At the DFT-LDA level, D022 TaAl3 (+2% [110] uniaxial strain) shows a theoretical electronic band gap of 0.00 eV. In the lab, unstrained TaAl3 (I4/mmm) shows a band gap of 0 eV (metallic, no gap). According to r²SCAN+rVV10, Td-WSe2 (space group Pmn21, No. 31) has a theoretical electronic band gap of 0.00 eV. In experiments on WSe2 (2H, P63/mmc), the band gap is 1.2 eV. At the WC level, Nb2Ru4CuAl3 (space group Amm2, No. 38) (+1.6% (010) biaxial strain) shows a theoretical electronic band gap of 0.00 eV. At the HSE06 hybrid DFT level, Sc2Ge2Te5 (space group P-3m1) (+0.8% biaxial strain in the (0001) plane) shows a theoretical electronic band gap of 1.06 eV. At the HSE06@PBE level, SrI2 (space group Pnma, No. 62) shows a theoretical electronic band gap of 4.71 eV. At the LDA (VWN) level, a 2D form of CdPb3O4 (+2.4% equibiaxial in-plane strain) shows a theoretical electronic band gap of 1.49 eV. At the HSE06 hybrid DFT level, 15R-SiC (-0.5% (0001) biaxial strain) shows a theoretical electronic band gap of 2.86 eV. In experiments on unstrained SiC (15R, R3m), the band gap is 3.0 eV (indirect). According to r2SCAN meta-GGA, Cs4Au6S5 (space group P31m, No. 157) (+1% [0001] uniaxial strain) has a theoretical electronic band gap of 2.57 eV.